First-principles data

Experiment gives LuVO4 (I41/amd) a band gap of 3.79 eV (normal-incidence reflectance maximum). zircon-type LuVO4 in I41/amd was studied in HSE06, where its calculated largest eigenvalue gap in the neighborhood of the Fermi level equals 4.480 eV and its calculated ε(lowest unoccupied) − ε(highest occupied) equals 4.480 eV.

A (001) slab of LiBaGaP2 in C2/m (8.3 Å film) was studied in GAM (remark: doubtful: it includes the strain energy of another functional's geometry), where its E_surf equals 0.43 J m⁻².

A (110) slab of AuAlS2 in P2/c (12.6 Å film) was studied in r²SCAN+D4, where its electron affinity (EA) equals 4.92 eV.

Within r²SCAN+rVV10, a substitutional iron impurity at the ruthenium site (FeRu) in Ti3MoRu2 in P4/mmm (1 in 8) is found to have a mean density of states in a window of roughly ±0.4 eV centred on E_F of 0.649 states/eV per atom.